{"compound": "YCo2Ir3", "space_group": "Cmmm", "method": "MACE-MPA-0 (machine-learned potential)", "mean atomic volume [A^3/atom]": 16}
{"compound": "Ag₂S₃", "space_group": "Fdd2, #43", "method": "r²SCAN", "mean atomic volume [A^3/atom]": 24}
{"compound": "RbGeO₆I", "space_group": "P312, #149", "method": "r²SCAN", "mean atomic volume [A^3/atom]": 16}
{"compound": "NbMoCo₅Al", "space_group": "Amm2, #38", "method": "r²SCAN", "mean atomic volume [A^3/atom]": 12}
{"compound": "Ni3Cu2", "space_group": "R-3m", "method": "EAM (force field)", "mean atomic volume [A^3/atom]": 11}
{"compound": "MgCd2HgSe4", "space_group": "I-42m", "method": "HSE", "mean atomic volume [A^3/atom]": 28}
{"compound": "ordered SrMo₀.₅W₀.₅O₄", "space_group": "I-4m2, #119", "method": "HSE", "mean atomic volume [A^3/atom]": 17}
{"compound": "Mn₃WFe₂B₄", "space_group": "Amm2, #38", "method": "GGA-PBEsol", "mean atomic volume [A^3/atom]": 9}
{"compound": "CuInSeS", "space_group": "P1, #1", "method": "PET-OMat-S+D3(BJ) (machine-learned potential)", "mean atomic volume [A^3/atom]": 23}
{"compound": "CaMn2Bi2", "space_group": "P21/m", "method": "HSE", "remark": "not the ground state", "mean atomic volume [A^3/atom]": 28}
{"compound": "Ba₂OsRhO₆", "space_group": "R-3, #148", "method": "r²SCAN", "mean atomic volume [A^3/atom]": 13}
{"compound": "HfNiSiGe", "space_group": "Pm, #6", "method": "PET-OMat-S (machine-learned potential)", "mean atomic volume [A^3/atom]": 15}
{"compound": "K₂VCl₃F", "space_group": "Immm, #71", "method": "r²SCAN", "remark": "not the ground state", "mean atomic volume [A^3/atom]": 23}
{"compound": "NaSrAs", "space_group": "F-43m, #216", "method": "GGA-PBEsol", "mean atomic volume [A^3/atom]": 30, "lab value": "NaSrAs (P-62m): volume = 27.04 Å³/atom (diffraction)"}
{"compound": "GeSbTe₃", "space_group": "R-3, #148", "method": "HSE06+D3", "mean atomic volume [A^3/atom]": 33}
{"compound": "Rb₂AgCoCl₆", "space_group": "P-3m1, #164", "method": "r²SCAN", "mean atomic volume [A^3/atom]": 27}
{"compound": "Ti₆CuTeSe", "space_group": "P-6, #174", "method": "r2SCAN+SOC", "mean atomic volume [A^3/atom]": 17}
{"compound": "ordered MnRu₂Sb₀.₇₅As₀.₂₅", "space_group": "Pm-3m, #221", "method": "MACE-MPA-0 (machine-learned potential)", "mean atomic volume [A^3/atom]": 15}
{"compound": "Zr₃SOSe₃Te", "space_group": "Cm, #8", "method": "rev-vdW-DF2", "mean atomic volume [A^3/atom]": 25}
{"compound": "V₃Te", "space_group": "Pm-3n, #223", "method": "r²SCAN", "mean atomic volume [A^3/atom]": 15}
{"compound": "Hf₂Zr₇", "space_group": "P-62m, #189", "method": "PET-OMat-S (machine-learned potential)", "mean atomic volume [A^3/atom]": 23}
{"compound": "ordered Cu₂Zn₀.₅Hg₀.₅SnSe₂Te₂", "space_group": "Amm2, #38", "method": "r²SCAN", "mean atomic volume [A^3/atom]": 27}
{"compound": "CaIrO₄", "space_group": "C2/c, #15", "method": "r²SCAN", "mean atomic volume [A^3/atom]": 14}
{"compound": "Lu2O2Se", "space_group": "P63/mmc", "method": "MACE-MPA-0 (machine-learned potential)", "mean atomic volume [A^3/atom]": 16}